LDA run on LaNi2SnGe (I4mm) (remark: doubtful: it includes the strain energy of another functional's geometry) finished: energy of formation = -0.61 eV per atom
PET-OMat-S (machine-learned potential) run on ordered W0.375Mo0.625 (No. 35) finished: energy of formation = 0.00 eV per atom
PBE run on Zr4GeAlC2 (No. 187) finished: energy of formation = -0.79 eV per atom
PBE run on HfCu (No. 187) finished: energy of formation = 0.17 eV per atom
PET-MAD-S 1.6 (machine-learned potential) run on In4ISe2S (No. 8) finished: energy of formation = -0.45 eV per atom
r²SCAN+rVV10 run on Zr2TaC3 (No. 164) (remark: doubtful: it includes the strain energy of another functional's geometry) finished: energy of formation = -1.00 eV per atom
PBE run on NiAs-type TiSb finished: energy of formation = -0.46 eV per atom [lab value: formation enthalpy -127 kJ/mol (give or take 0.025, at 298 K, by direct synthesis calorimetry)]
PBEsol run on W2TiMoO8 (Cm) finished: energy of formation = -2.20 eV per atom